First-principles data

When SSeW (R3m, No. 160) (at 3 GPa) is calculated with DFT (LDA), the volume per atom is 17.4 Å^3/atom. Measurements on Ta2C (P-3m1) find a volume of 13.77 Å³/atom (293 K, diffraction). When the tantalum carbide Ta2C (Fd-3m, No. 227) is calculated with DFT (r2SCAN), the volume per atom is 13.9 Å^3/atom. When InSbSe2Te (R3m, No. 160) (+2% biaxial strain in the (0001) plane) is calculated with PBEsol+D3(BJ), the volume per atom is 26.0 Å^3/atom. We ran SevenNet-l3i5 (machine-learned potential) on CHf5N4 (R-3m, No. 166) and found that its volume per atom is 11.9 Å^3/atom. We ran rigid-ion Morse (force field) on O6Si2Ti (C222, No. 21) (-1.5% biaxial strain in the (001) plane) and found that its volume per atom is 15.3 Å^3/atom. We ran DFT-PBEsol on the strontium barium rhodium oxide SrBaRhO4 (I4mm, No. 107) (+1.2% biaxial strain in the (001) plane) and found that its volume per atom is 14.5 Å^3/atom. When GeSiO4 (P63) (at 9 GPa) is calculated with DFT-PBEsol, the volume per atom is 14.2 Å^3/atom. We ran PET-OMAD-S+D3(BJ) (machine-learned potential) on ordered Hf0.5Zr0.5SSe (P-3m1, No. 164) (+2% biaxial strain in the (0001) plane) and found that its volume per atom is 22.0 Å^3/atom.